TPSS run on perite (PbBiO2Cl) finished: calculated E_g (direct) = 2.077 eV [experiment: optical gap 2.45 eV (at an unstated temperature, by diffuse reflectance, on a powder)]
DFT-PBE run on Ge3P4 [P63/m, no. 176] finished: average volume per atom = 24 Å³ per atom
TPSS run on BaPbTiSnO6 [P4/nmm, no. 129] finished: calculated electronic band gap = 2.9 eV
DFT (r2SCAN) run on Cd3CoC4O12 [R-3, no. 148] finished: maximum local spin moment = 2.730 Bohr magnetons
MACE-MPA-0 (machine-learned potential) run on MgAg2SiO4 [I-4] finished: second-order elastic constant C11 = 79.43 GPa, second-order elastic constant C12 = 122.2 GPa, second-order elastic constant C13 = 80.14 GPa, second-order elastic constant C33 = 107.3 GPa, second-order elastic constant C44 = 9.86 GPa
PET-OMAD-S (machine-learned potential) run on Sc3GaAl2N6 [Cm, no. 8] finished: Hill-averaged shear modulus G_H = 64.71 GPa, Young's modulus (Voigt–Reuss–Hill average) = 171.0 GPa, ν_H = 0.321, longitudinal acoustic velocity (polycrystalline average) = 8.020 km s⁻¹, transverse acoustic velocity v_T in polycrystalline form = 4.117 km s⁻¹, Debye temperature Θ_D from the average sound velocity = 592.8 K
DFT (LDA) run on SrNbSbS6 [P312, no. 149] finished: softest optical mode frequency at q = 0 (negative if unstable) = -64.93 cm⁻¹
non-SCC DFTB (tight binding) run on stishovite (SiO2) [P42/mnm] finished: energy per atom referenced to the Cc structure = 157.8 meV/atom
AM05 run on Sr2ZrMnO6 [P4/mmm, no. 123] (remark: not the ground state) finished: net spin moment = 0.3 μB per atom
DFT (LDA) run on cubic Si3N4 (remark: doubtful: it includes the strain energy of another functional's geometry) finished: energy per atom referenced to the P63/m structure = 8.60 meV/atom
SevenNet-l3i5 (machine-learned potential) run on IrPt2NiGe2 [P-4m2, no. 115] finished: heat of formation = -0.3 eV per atom
DFT (LDA) run on In4Sb2STe8 [C2/m, no. 12] (remark: doubtful) finished: density of states within about 0.4 eV of the Fermi energy = 0.187 states/eV per atom
DFT (r2SCAN) run on Pb2CoTeO6 [P21/c, no. 14] finished: net spin moment = 0.0 μB per atom
EAM (force field) run on γ-TiCu [P4/nmm, no. 129], (100) in-plane biaxial strain of +0.5% finished: elastic strain energy = 0.079 meV/atom, average in-plane stress (σ_xx + σ_yy)/2 (tensile > 0) = 0.234 GPa
DFT (LDA) run on MgCdZn4S6 [R3m], +0.5% biaxial strain in the (11-20) plane finished: c = 57.12 Å, calculated density = 4.060 g/cc, mean nearest-neighbor separation = 2.325 Å, shortest S–neighbor distance in the first coordination shell = 2.294 Å, first-shell S bond distance (max.) = 2.490 Å, ε_⊥ (normal to the (11-20) plane) = -0.467 %
DFT (r2SCAN) run on NaMn2InTe4 [I-42m, no. 121], +3% strain applied along the [110] axis finished: conduction-band effective mass = 0.73 mₑ
DFT-PBEsol run on Ga2Al2N3Sb [Pm, no. 6], (001) in-plane biaxial strain of -2.25% finished: density of states within about 0.2 eV of the Fermi energy = 0.090 states/eV per atom, elastic strain energy = 12.17 meV/atom, average in-plane stress (σ_xx + σ_yy)/2 (tensile > 0) = -6.020 GPa
DFT (LDA) run on TiVO4 [Pc], +2.25% biaxial strain in the (001) plane finished: density of states within about 0.4 eV of the Fermi energy = 0.377 states/eV per atom, degree of spin polarisation around E_F = 68.77 %, maximum local spin moment = 0.716 Bohr magnetons
DFT (r2SCAN) run on glaserite-type K3NaCr2O8 finished: average volume per atom = 16 Å³ per atom [experiment: volume 15.97 Å³/atom (diffraction)]
DFT-PBEsol run on BaTiO3 [Amm2, no. 38] finished: calculated E_g (direct) = 2.371 eV [experiment: BaTiO3 (tetragonal, P4mm): smallest direct gap 3.13 eV (single crystal, 298 K, from k^2 extrapolation, optical absorption edge)]
DFT-PBE run on Zr3TaCr2 [Fd-3m, no. 227] finished: average volume per atom = 18 Å³ per atom
DFT (r2SCAN) run on AgBr [F-43m] finished: average volume per atom = 30 Å³ per atom [experiment: AgBr (Fm-3m): volume 24.04 Å³/atom (diffraction)]
DFT (LDA) run on TaNbCr2Al2C2 [P3m1, no. 156] finished: density of states within about 0.2 eV of the Fermi energy = 0.522 states/eV per atom
PET-MAD-S 1.6 (machine-learned potential) run on Ta2CuAl5 [P4/mmm, no. 123] finished: average volume per atom = 15 Å³ per atom